Simulation summary

At the optB88-vdW level, a sheet of Ge4H shows a theoretical lowest direct band-gap energy E_dir of 0.315 eV. According to PBE, As_Se (site 2 of 4) in TaMo3S4Se4 in P3m1, No. 156 (dopant: As, 25%) (remark: doubtful: the average over energy may be far from the value at the Fermi level itself, and can even change the other way) has a density of states within about 0.4 eV of the Fermi energy of 0.401 states/eV per atom. According to vdW-DF-cx, L12 Pt3Fe (remark: not the ground state; doubtful: it includes the strain energy of another functional's geometry) has a heat of formation of -0.2 eV/atom. In experiments on it, the formation enthalpy is -82.6 kJ/mol (give or take 0.024). According to LAK, the (101) facet of Bi2O2Se in I4/mmm, No. 139 (slab thickness = 11.2 Å) (remark: doubtful: it includes the strain energy of another functional's geometry) has a surface energy per unit area of 0.4 J m-2. According to PBE, TiMoCS in P-6m2 has a density of states within about 0.2 eV of the Fermi energy of 0.464 states/eV per atom, a VRH shear modulus G of 86.20 GPa, an isotropic Young's modulus in the Voigt–Reuss–Hill (VRH) scheme of 224.6 GPa, a single-crystal elastic constant C11 of 308.6 GPa, a single-crystal elastic constant C12 of 96.68 GPa and a single-crystal elastic constant C13 of 145.6 GPa. At the PBE+D3 level, PbZnSSe in P3m1, No. 156 (remark: doubtful: it includes the strain energy of another functional's geometry) shows a heat of formation of -0.6 eV/atom. According to HSE06@PBE, Ge_i^0 in ordered MgGe0.5Si0.5O3 in R3, No. 146 (periodic cell with 40 atoms) has a theoretical largest energy gap near the Fermi level of 3.033 eV and a theoretical electronic gap between occupied and empty levels of 3.033 eV. At the PBE level, MoC in P63/mmc, No. 194 shows a density of states within about 0.4 eV of the Fermi energy of 0.354 states/eV per atom. At the vdW-DF-cx level, Sr4Zr2SnPbO12 in P4/m, No. 83 shows an electron effective mass of 0.38 m₀. At the PBEsol level, the (010) facet of marcasite-type RuSb2 in Pnnm, No. 58 (slab thickness = 13.3 Å) shows a surface energy per unit area of 1.3 J m-2. At the r2SCAN level, a sheet of 2H-TaS2 in P63/mmc, No. 194 (4-layer) shows a density of states within about 0.2 eV of the Fermi energy of 0.719 states/eV per atom. At the r2SCAN level, Al_Ti (site 1 of 2) in Ti5SiN8 in I-4, No. 82 (1 of 10 replaced) shows a cell length a of 6.991 Å, a lattice constant c of 6.897 Å, an avg. dopant–NN distance (4 neighbors) of 1.866 Å and a relative change in volume per atom of -0.895 %. According to PBE, the (010) facet of ordered W0.2Mo0.8 in Fmmm, No. 69 (slab thickness = 6.7 Å) (remark: doubtful: it includes the strain energy of another functional's geometry) has a surface energy per unit area of 3.0 J m-2. At the PET-OMat-S (machine-learned potential) level, Hf3CN2 in P-3m1, No. 164 shows a VRH shear modulus G of 157.4 GPa, an isotropic Young's modulus in the Voigt–Reuss–Hill (VRH) scheme of 388.7 GPa, a single-crystal elastic constant C11 of 450.0 GPa, a single-crystal elastic constant C12 of 133.5 GPa, a single-crystal elastic constant C13 of 151.8 GPa and a single-crystal elastic constant C33 of 423.1 GPa. At the HSE06@PBE level, V_S^0 (site 3 of 3) in ordered CdS0.75Se0.25 in P3m1, No. 156 (periodic cell with 32 atoms) shows a theoretical largest energy gap near the Fermi level of 1.987 eV and a theoretical electronic gap between occupied and empty levels of 1.987 eV. At the PBE level, the (110) facet of Heusler Co2MnSi (slab thickness = 3.9 Å) shows an E_vac − EF of 4.6 eV.